Within HSE, ScAgSe2 [P-421m] is found to have a computed widest gap near the Fermi level of 1.380 eV and a computed gap between filled and empty levels of 1.380 eV.
In the lab, undoped ZnP2 (beta, monoclinic, P21/c) shows a band gap of 1.6 eV (exciton optical spectroscopy). Palladium incorporated on the phosphorus sublattice (site 4 of 4) in β-ZnP<sub>2</sub> [P2<sub>1</sub>/c] (with 3.12% palladium) was studied in HSE, where its computed widest gap near the Fermi level equals 0.816 eV.
Tin incorporated on the zirconium sublattice in a sheet of PtZrSSe<sub>3</sub> (1 of 6 replaced) was studied in HSE, where its computed widest gap near the Fermi level equals 1.442 eV and its computed gap between filled and empty levels equals 1.442 eV.
Bromine incorporated on the chlorine sublattice (site 2 of 2) in strontium thallium tin chloride SrTl<sub>2</sub>SnCl<sub>6</sub> [R3] (1 of 18 replaced) was studied in sX-LDA, where its computed widest gap near the Fermi level equals 3.866 eV and its computed gap between filled and empty levels equals 3.866 eV.